[r2SCANh] orthorhombic As2O5: formation energy = -1.22 eV per atom; vs measured: formation enthalpy = -220.2 kcal/mol
[PBE+D3] rhombohedral AgTaO3 (R3c): formation energy = -1.99 eV per atom
[LAK] C14 ZrAl2 (P63/mmc): formation energy = -0.64 eV per atom; vs measured: formation enthalpy = -147 kJ/mol (298.15 K, value recommended from a review of earlier thermodynamic measurements)
[rev-vdW-DF2] C15 ZrV2: formation energy = 0.04 eV per atom
[optB86b-vdW] PdH (palladium hydride) (Fm-3m): formation energy = -0.06 eV per atom
[B3LYP] CuSO4 (Pnma): formation energy = -1.16 eV per atom; vs measured: formation enthalpy = -184.36 kcal/mol (chalcocyanite)
[rVV10] Ba3Zr2S7 (barium zirconium sulfide) (P42/mnm): formation energy = -2.00 eV per atom
[rev-vdW-DF2] Zr2SnC MAX phase: formation energy = -0.87 eV per atom
[optB88-vdW] 2D layered perovskite Cs3Sb2I9: formation energy = -0.95 eV per atom
[B3LYP] CoTa2O6 (cobalt tantalum oxide) (P42/mnm): formation energy = -2.81 eV per atom
[DFT-PBE] Ti4O7 (P-1): formation energy = -2.97 eV per atom; vs measured: formation enthalpy = -3404.5 kJ/mol (single crystal, 298.15 K, 3rd law equilibria)
[r2SCAN+D3] orthorhombic V2O5 (Pmmn): formation energy = -2.45 eV per atom; vs measured: formation enthalpy = -373 kcal/mol (298 K)
[BLYP] B2 HfRu (Pm-3m): formation energy = -0.81 eV per atom; vs measured: formation enthalpy = -183.6 kJ/mol (calorimetry)
[optB88-vdW] K2Mn(SO4)2·2H2O (P-1): formation energy = -1.57 eV per atom; vs measured: K2Mn(SO4)2(H2O)2 (phase not stated): formation enthalpy = -743.7 kcal/mol (298 K)
[HSEsol] RbTiO(PO4) (Pna21): formation energy = -2.82 eV per atom
[MACE-MPA-0 (a learned potential that was trained on PBE), at its own relaxed structure and not DFT's] tetragonal Mn2B (I4/mcm): formation energy = -0.40 eV per atom; vs measured: formation enthalpy = -91.6 kJ/mol (tetragonal, 298 K)
[SCAN] Na2B8O13 (P21/c): formation energy = -2.60 eV per atom; vs measured: formation enthalpy = -5902.8 kJ/mol (298 K)
[HSE06+D3] CaZn2P2 (calcium zinc phosphide) (P-3m1): formation energy = -0.84 eV per atom
[PBE0] orthorhombic CaGeO3 perovskite: formation energy = -2.32 eV per atom; vs measured: CaGeO3 (triclinic, P-1): formation enthalpy = -1285.3 kJ/mol (298 K)
[LAK] pyrite-type RhSe2 (Pa-3): formation energy = -0.40 eV per atom
[B3LYP] Th2S3 (thorium sulfide) (Pnma): formation energy = -2.19 eV per atom; vs measured: formation enthalpy = -258.6 kcal/mol, or -2.243 eV/atom (298 K, solution calorimetry)
[revTPSS] CaTa4O11 (calcium tantalum oxide) (P6322): formation energy = -2.93 eV per atom
[r2SCAN, corrected for spin-orbit coupling] BaCuTeF (P4/nmm): formation energy = -2.13 eV per atom
[LAK] BiO(IO3) (Pca21): formation energy = -0.86 eV per atom